1. HIrSSe [R3m, #160]: vdW-DF2 (remark: without LO-TO splitting) ω<sub>max</sub>(Γ) 2225 cm^-1
2. diamond cubic Sn, +1% biaxial strain in the (110) plane, other dimensions held: hybrid DFT (HSE06) (remark: without LO-TO splitting) ω<sub>max</sub>(Γ) 191 cm^-1 [measured: Sn (diamond cubic (alpha-Sn), Fd-3m): highest zone-centre phonon = 198 cm⁻¹ (film, 300 K, Raman spectroscopy)]
3. ordered Cs<sub>0.5</sub>K<sub>0.5</sub>HI<sub>2</sub> [I422, #97], at 1.5 GPa: DFT (PBEsol) (remark: without LO-TO splitting) ω<sub>max</sub>(Γ) 963 cm^-1
4. Zn4SSe3 [I-42m], +2% uniaxial strain along [001]: DFT (PBEsol) (remark: without LO-TO splitting) ω<sub>max</sub>(Γ) 296 cm^-1